At the rigid-ion Morse (force field) level, SnSiO4 (Pmn21) shows a volume of 10 Å³/atom.
At the GFN1-xTB (tight binding) level, Ge3Si5 (Amm2, #38) shows a volume of 23 Å³/atom.
According to rigid-ion Morse (force field), Ba4ZrTiSn2O12 (I4/mmm, #139) has a volume of 14 Å³/atom.
In experiments on Si (Fd-3m), the volume is 20.02 Å³/atom (300 K, diffraction). At the PBEsol level, diamond cubic Si (Fd-3m, #227) shows a volume of 20 Å³/atom.
According to PET-OMat-S (machine-learned potential), Ta4MoWC2N4 (Cm, #8) has a volume of 11 Å³/atom.
According to LDA, HfS2 (P63mc, #186) has a volume of 21 Å³/atom.
Measurements on GeTe (Fm-3m) find a volume of 27.16 Å³/atom (diffraction). According to PBEsol, rhombohedral GeTe has a volume of 26 Å³/atom.
At the PBEsol level, SnZn3Hf4O12 (Im-3, #204) shows a volume of 12 Å³/atom.
According to r2SCAN, CdZn2Se3 (P63mc, #186) has a volume of 25 Å³/atom.
At the LDA level, AsVO4 (Cmcm, #63) shows a volume of 11 Å³/atom.
Measurements on KCdF3 (Pnma) find a volume of 16.13 Å³/atom (diffraction). At the PET-MAD-S 1.6 (machine-learned potential) level, cubic KCdF3 (Pm-3m) shows a volume of 17 Å³/atom.
According to PBE, Li4Sc2TaNbS8 (C2/m, #12) has a volume of 17 Å³/atom.
Experimentally, CaAg (Cmcm) has a volume of 27.05 Å³/atom (diffraction). According to MACE-MPA-0 (machine-learned potential), CaAg (Cmcm, #63) has a volume of 27 Å³/atom.
According to r2SCAN+D3(BJ), Hf4TiSnS12 (P-1, #2) has a volume of 22 Å³/atom.
Experimentally, PtZn (P4/mmm) has a volume of 14.40 Å³/atom (diffraction). At the PBE level, L10 PtZn (P4/mmm, #123) shows a volume of 15 Å³/atom.
At the PBEsol level, InAl3N4 (P3m1, #156) shows a volume of 12 Å³/atom.
At the MACE-MPA-0 (machine-learned potential) level, Ni6GeAl (P4/mmm, #123) shows a volume of 11 Å³/atom.
At the GFN1-xTB (tight binding) level, Si5CGe4 (Imm2) shows a volume of 20 Å³/atom.
According to GFN1-xTB (tight binding), Sn3Si (P3m1, #156) has a volume of 31 Å³/atom.
According to PBEsol, Na2LiN3O6 (Imm2) has a volume of 12 Å³/atom.
According to PET-OMat-S (machine-learned potential), Zr2NbN3 (P-3m1) has a volume of 12 Å³/atom.
According to MACE-MPA-0 (machine-learned potential), PtPdSi2 (Pmc21, #26) has a volume of 15 Å³/atom.
At the PET-MAD-S 1.6 (machine-learned potential) level, ZnInAlO4 (R3m, #160) shows a volume of 11 Å³/atom.
According to PBE+D3(BJ), Hg2SiO4 (Fddd, #70) has a volume of 15 Å³/atom.